Simulation summary

Formula	Space group	System	Method	Remark	Result
orthorhombic Zn3WN4	Pmn21	-	an optimally tuned hybrid (PBE-based)	-	tuned amount of Fock exchange in the short range 17.1 %; Wannier spread Ω of the orbital used for tuning 1.71 Å²
SnIBr	Pnma	-	HSE06	-	computed Eg (direct) 3.07 eV; computed band gap including spin-orbit coupling 2.90 eV
CoNbTe5	Cmcm	-	r²SCAN+rVV10	-	net magnetic moment μ 0.00 μB/atom
Ta3MoN2	P4mm	-	r2SCAN	-	bulk modulus B 307 GPa
monoclinic Nb6C5	C2/m	-	r²SCAN+rVV10	-	E_f -0.72 eV per atom
orthorhombic CsDyHgTe3	Cmcm	-	HSE06+D3	4f levels left out	computed band-gap energy 1.69 eV
beta-MgMoO4	-	-	r2SCAN	-	surface oxygen vacancy formation energy 5.24 eV
cubic SrZrO3	Pm-3m	(211) surface	r²SCAN+rVV10	-	surface energy σ 1.59 J m-2
tetragonal ordered ZnGe0.5Si0.5P2	I-4	-	HSE06	-	net magnetic moment μ 0.00 μB/atom
cubic Zr6In2N	Fm-3m	(311) face	r2SCAN	-	work function φ 3.65 eV
triclinic Tl16Hg7PtTe16	P1	-	r²SCAN+rVV10	-	bulk modulus B 24 GPa
orthorhombic HfCu	Cmcm	-	r2SCAN	-	V/N 16.8 A^3/atom
orthorhombic Gd2FeSbO7	Imma	-	r²SCAN+U	-	mass per unit volume 7.30 g cm⁻³; formation energy with respect to competing phases -7 meV atom⁻¹
rhombohedral ordered ZnTe0.5Se0.5	R3m	Ag replacing Zn	the study of a defect (r²SCAN+rVV10, against HSE06's band edges)	-	defect formation energy E_f (EF at midgap, most favorable chemical potentials) 0.12 eV; E_form (lowest-energy defect site, midgap EF, growth conditions favouring the defect) 0.12 eV
Al2MoO6	P42/mnm	-	r²SCAN+rVV10	-	bulk modulus B 239 GPa
tetragonal Zn4BeS5	I-4m2	(100) face	r2SCAN	-	surface energy σ 0.55 J m-2
monoclinic Sc3Hf3N5	Cm	-	r2SCAN	-	net magnetic moment μ 0.00 μB/atom
orthorhombic YAlGeO5	Pbam	-	r2SCAN	-	E_f -3.02 eV per atom
monoclinic Pd2PbBi	Cm	(001) face	RPA, on RPBE's structures	-	adsorption energy ΔE_ads of H at the random-phase approximation (RPA) level -0.04 eV; E_ads^RPA(CO) -0.52 eV; RPA adsorption energy of H relative to that of CO 0.47 eV
wurtsalt ZnZrN2	-	-	HISS	-	computed bandgap energy Eg from HISS 3.77 eV; computed excess of the smallest direct bandgap over the fundamental bandgap at the HISS level 0.80 eV
orthorhombic Y2TiO5	Pnma	P in an interstitial position	r²SCAN, against HSE06's band edges	-	donor ionization energy 1.82 eV; acceptor level position above Ev 3.36 eV; depth of the defect's deepest level from the nearer band edge 2.57 eV
tetragonal LaCoB	P4/nmm	-	r2SCAN	-	E_f -0.37 eV per atom
corundum-type Mg4Nb2O9	-	-	a hybrid's calculation of manganese's light (HSE06 ΔSCF on r²SCAN+U's structure, scaled to measurement)	-	Mn²⁺ photoluminescence (PL) energy 1.821 eV
tetragonal RbAu2Bi4	P42/mnm	(101) face	r²SCAN+rVV10	-	surface energy σ 0.49 J m-2
tetragonal Tm4As3Se	I4/mmm	-	r2SCAN	-	V/N 23.1 A^3/atom
bixbyite In2O3	-	-	r²SCAN+rVV10	-	γ_(001) for the most stable termination 1.851 J m-2
cubic Sc3Al5O12	Ia-3d	-	HSE06	-	E_f -3.34 eV per atom
orthorhombic AuHgZn2As2Br2	Pmma	neutral Br-site vacancy	r2SCAN	-	net magnetic moment of the vacancy supercell relative to the pristine supercell 0.00 μ_B
tetragonal MgPt	P4/mmm	-	r2SCAN	-	shear modulus μ 67 GPa; E-modulus 172 GPa
sulvanite-type Cu3TaSe4	P-43m	-	r2SCAN	-	ionisation energy of a hydrogen-like donor 354.9 meV; donor Bohr radius 2.9 Å; effective static dielectric constant seen by a point charge 6.8
RhPtBe2	Fm-3m	(110) surface	r2SCAN	-	work function φ 4.97 eV
tetragonal Hf2Be2Ga	P4/mbm	(221) face	r2SCAN	-	surface energy σ 2.36 J m-2